9R Li (space group R-3m)
functional: MEAM (force field)
V/N: 21.3 Å3/atom
measured: volume 21.06 Å³/atom (20 K, diffraction)

HfCoSi (space group Pnma), Au substituting for Co, 1 in 8
functional: AM05
density of states within about 0.4 eV of the Fermi energy: 0.672 states/eV per atom

Pb2VO2F5 (space group P-1), aluminum incorporated on the lead sublattice (Al(Pb)) (site 1 of 2), sublattice concentration 1/8
functional: LDA+U
M_tot per cell: 1 μB
largest on-site spin moment: 0.992 μB

MoRh6Ga (space group P4/mmm)
functional: PBEsol
V/N: 13.7 Å3/atom

HfTiNi2Ge4 (space group P4mm)
functional: HISS
density of states within about 0.4 eV of the Fermi energy: 0.434 states/eV per atom

(11-20)-oriented NiTeS2 surface (space group R-3m), 6.8 Å slab
functional: r2SCAN
WF: 5.31 eV

ordered InSe0.5S0.5 (space group P-6m2)
functional: SevenNet-l3i5+D3(BJ) (machine-learned potential)
arithmetic mean of the Voigt and Reuss shear moduli: 12.74 GPa
Hill-averaged Young's modulus: 33.99 GPa
C11: 68.40 GPa
C12: 35.39 GPa
C13: 16.31 GPa
C33: 46.30 GPa

Hf2TiS5Se, two-dimensional crystal
functional: sX-LDA
IP: 6.64 eV

(010)-oriented Be2ZnSe3 surface (space group Cc), 11.3 Å slab
functional: PBEsol
calculated band gap: 2.40 eV

ordered Mg0.2Hg0.8Te (space group Cm), indium incorporated on the mercury sublattice (In(Hg)) (site 3 of 4), sublattice concentration 1/12
functional: r2SCAN
a: 8.129 Å
lattice parameter b: 4.687 Å
lattice constant c: 18.84 Å
doped-site bond distance d_avg, averaged over the 4 nearest neighbours: 2.848 Å
ΔV_atom/V_atom: 0.949 %

Ba2Zn4Ga3Ge (space group C222), neutral Ge-on-Ga antisite (5-fold site), 30-atom cell
functional: HSE06
density of states within about 0.4 eV of the Fermi energy: 0.345 states/eV per atom

Hf6Zr2Mn (space group P-62m)
functional: PBEsol
density of states within about 0.4 eV of the Fermi energy: 1.137 states/eV per atom